compound	symmetry	system	method	remark	result	measured
Mg2Zn3O5	I-4m2	at 3 GPa	r2SCAN	-	lattice parameter a 3.209 Å; c-axis length 22.53 Å; calculated density 4.647 g/cm3; ⟨dNN⟩ 1.957 Å; shortest Zn–X distance (X in the first shell) 1.964 Å; first-shell Zn bond distance (max.) 1.968 Å	-
GaTi4C2P	#187	-	HISS	-	calculated electronic band gap 0.00 eV	-
SnGeSi4	I-4m2	+1.2% shear strain between [110] and [001]	PET-OMAD-S (machine-learned potential)	-	E(ε) − E(0) 0.476 meV/atom; shear stress 0.557 GPa	-
MgNb2B6	P6/mmm	-	PBEsol	-	bulk modulus K 254 GPa	-
MoWS4	#187	-	HSE06+D3(BJ)	-	calculated direct gap Eg,dir 1.923 eV	MoWS4 (alloy, P63/mmc): smallest direct gap 1.85 eV (photoluminescence)
NiRhWV	#47	-	HSE06	-	bulk modulus K 278 GPa	-
AlGa2ScN4	#156	(0001) plane strained biaxially by -4.5%	SCAN	-	calculated direct gap Eg,dir 2.981 eV	-
Bi2Mg2Sr	#139	(001) plane strained biaxially by +2%, remaining dimensions unchanged	PBEsol	-	E(ε) − E(0) 6.147 meV/atom; mean in-plane stress σ∥ (positive = tensile) 1.558 GPa	-
Pt2NbMg	#123	-	LDA	-	formation enthalpy -0.79 eV/atom	-
WZr4	#87	-	r2SCAN	without LO-TO splitting	highest phonon wavenumber at q = 0 (without LO–TO splitting) 195 cm^-1	-
CuZnTiHf	#99	-	mBEEF	-	V/N 15.9 Å^3/atom	-
AlGa4BP6	#156	-	PET-MAD-S 1.6 (machine-learned potential)	-	lowest optical phonon frequency at Γ (imaginary shown as negative) 54.42 cm^-1; direction-averaged lattice contribution to the thermal conductivity at room temperature 21.98 W/(m·K); basal-plane (⊥ c) lattice thermal conductivity at room temperature 23.20 W/(m·K); lattice thermal conductivity parallel to c (300 K) 19.53 W/(m·K); orientation-averaged phonon thermal conductivity at room temperature for isotopically pure material 22.62 W/(m·K)	-
InLaSe3	#11	-	PET-OMAD-S (machine-learned potential)	-	V/N 28.7 Å^3/atom	-
MoVN2	#38	-	PET-OMat-S (machine-learned potential)	-	formation enthalpy -0.86 eV/atom	-
SnAg4Sb	#99	-	HSE06	-	V/N 20.9 Å^3/atom	-
LiAlS2	I-42d	-	PBEsol	-	V/N 19.6 Å^3/atom	-
CdCsAs	#12	-	r2SCAN+D3(BJ)	-	lowest optical phonon frequency at Γ (imaginary shown as negative) 29.32 cm^-1	-
PdWTi2	#123	-	PBEsol	-	lowest optical phonon frequency at Γ (imaginary shown as negative) 124.3 cm^-1; phonon contribution to the basal-plane electrical resistivity at room temperature 15.58 μΩ cm; phonon resistivity ρph parallel to c at room temperature 25.95 μΩ cm; e-ph coupling constant 0.369; electron mean free path at room temperature 7.042 nm	-
Ti3Mo2Pd	P4/mmm	-	PBEsol	-	bulk modulus K 182 GPa	-
Zn2CdMgSe4	#38	-	TASK	-	calculated electronic band gap 2.75 eV	-
In5As4Sb	#160	-	r2SCAN	-	lowest optical phonon frequency at Γ (imaginary shown as negative) 28.73 cm^-1	-
AgLi3Sr4As4	#44	-	r2SCAN	doubtful	conduction-band effective mass 0.40 m₀	-
BaSrCdAs2	Cmc21	-	r2SCAN	-	conduction-band effective mass 0.15 m₀	-
Ag5Ti	#189	lattice fixed to that of ScAg5	r2SCAN+SOC	-	average DOS within approximately ±0.2 eV of the Fermi level 0.818 states/eV per atom	-